First-principles data

Crystal  Space group  Case  Method  Result  measured
hexagonal silver chromium diselenide  P6₃mc  -  HSE06  calculated electronic band gap 1.19 eV  AgCrSe2 (ordered layered phase, R3m): band gap = 0.5 eV (single crystal, optical conductivity from reflectivity)
tetragonal lithium metaphosphate  I4̄2d  gap: HSE06  the Bethe-Salpeter equation (on r2SCAN's bands)  S1 exciton binding energy (BSE) 1.389 eV; energy of the first bright exciton relative to the lowest singlet exciton 0.000 meV; total oscillator strength f_tot of the first bright exciton 0.28 per nm³; f_osc (first bright exciton, optimal polarization) 0.4 per nm³; E(S1) − E(T1) 333.1 meV  -
tetragonal CaRbAs  P4/nmm  -  r2SCANh  calculated electronic band gap 2.28 eV  -
LuRuO4  P2/c  -  r2SCAN  average volume per atom 11.7 Å3/atom  -
tetragonal CuAgI₂  P4̄m2  -  HSE06  calculated electronic band gap 2.43 eV  -
rhombohedral ZrFe₃Sr₄O₁₂  R3̄  double counting: following, kelvin: 600  PBEsol+DMFT at 600 K, paramagnetic  largest screened local moment along one axis from paramagnetic DMFT 3.8 μB; largest equal-time local moment along one axis in DMFT 3.93 μB  -
tetragonal TcP₂O₇  I4̄2d  -  r2SCAN  net magnetization 0.00 μ_B/atom  -
hexagonal Mo₃CsSe₃  P6₃/m  -  PBE  net magnetization 0.00 μ_B/atom  -
rhombohedral NaAlC₂O₆  R3̄  -  r2SCAN+rVV10  net magnetization 0.00 μ_B/atom  -
tetragonal TiCuCl₂F₄  I4̄m2  -  r2SCAN+U  density 3.04 g/cm3; E_compound − E_competing phases 95 meV per atom; DOS at the Fermi level 0.25 per eV per atom  -
cubic OsHfSi  F4̄3m  -  LDA  net magnetization 0.00 μ_B/atom  -
trigonal Cd₂Zr₃B₄  P3̄m1  -  r2SCAN  enthalpy of formation -0.74 eV/atom  -
tetragonal CdAu₂Sm₂  P4/mbm  -  r2SCAN  enthalpy of formation -0.81 eV/atom  -
orthorhombic CuPbO₂  Imma  -  r2SCAN+rVV10  calculated electronic band gap 0.62 eV  -
rhombohedral ordered WTe₁.₅Se₀.₅  R3m  compare: mixture  PBEsol against the same mixture  E(compound) − E(competing-phase mixture) in PBEsol 27 meV per atom  -
NaGdGeO4  Pnma  -  r2SCAN+rVV10  calculated electronic band gap 4.23 eV  -